- KCuTe2 (space group P4/nmm, #129): r2SCAN compression modulus 28 GPa
- BiSb2Te3 (space group P-3m1, #164): r2SCAN+D4 compression modulus 30 GPa
- MgMnSi (space group P4/nmm, #129): r2SCAN compression modulus 71 GPa
- Sc4PdZn3 (space group Im-3m, #229): r2SCAN compression modulus 92 GPa
- Y6CoBi2 (space group Imm2, #44): r2SCAN+rVV10 compression modulus 59 GPa
- K2MgTe2 (space group Ibam, #72): r2SCAN compression modulus 18 GPa
- CuTi2O2(PO4)2 (space group P21/c, #14): r2SCAN+U compression modulus 114 GPa
- Sc3SbSe2 (space group P-3m1): r2SCAN compression modulus 80 GPa
- AlTe (space group P63/mmc, #194): r2SCAN+rVV10 compression modulus 25 GPa
- InNb3O9 (space group P21, #4): PBEsol compression modulus 92 GPa
- Nb2Ru6B (space group Fm-3m, #225): r2SCAN compression modulus 290 GPa
- InTaS2 (space group P-6m2, #187): r2SCAN compression modulus 58 GPa
- Sb2Te3 (space group C2/m): r2SCAN+D4 compression modulus 19 GPa; vs experiment: Sb2Te3 (R-3m): bulk modulus = 40 GPa (equation of state with B' = 4.0)
- BeIn2Te4 (space group I-4, #82): r2SCAN+rVV10 compression modulus 34 GPa
- MgAgBi (space group F-43m, #216): r2SCAN+rVV10 compression modulus 61 GPa
- triclinic CuWO4 (space group P-1, #2): r2SCAN+U compression modulus 125 GPa; vs experiment: bulk modulus = 139 GPa (triclinic cuproscheelite, high-pressure powder x-ray diffraction)
- RaY2O2 (space group I4/mmm, #139): r2SCAN+rVV10 compression modulus 34 GPa
- YBe2B4O8(BO3) (space group Pna21, #33): r2SCAN compression modulus 116 GPa
- Mg4Pt2GaGe (space group P-6m2, #187): r2SCAN compression modulus 99 GPa
- BaPt (space group Cmcm, #63): r2SCAN compression modulus 47 GPa
- La2SbO (space group P4/nmm): r2SCAN compression modulus 75 GPa
- D024 HfPt3: r2SCAN compression modulus 251 GPa
- InTe-II: r2SCAN compression modulus 46 GPa; vs experiment: bulk modulus = 69.7 GPa (6-coordinate)
- Hf2TcIr (space group Fm-3m): r2SCAN compression modulus 216 GPa
- NaGdTi2O6 (space group Pmn21, #31): r2SCAN+U compression modulus 174 GPa
- BaPdSi (space group P213, #198): r2SCAN compression modulus 68 GPa
- LaNiOs (space group Imma, #74): r2SCAN compression modulus 144 GPa
- Ag7Sn (space group P-6m2, #187): r2SCAN+rVV10 compression modulus 105 GPa
- Hf3PtN (space group Cmcm): r2SCAN compression modulus 196 GPa
- ordered BeTe0.6Se0.4 (space group C2, #5): r2SCAN+rVV10 compression modulus 68 GPa
- K5Sb2P2 (space group C2/m, #12): r2SCAN compression modulus 17 GPa
- LaGeSi (space group Imma, #74): r2SCAN compression modulus 75 GPa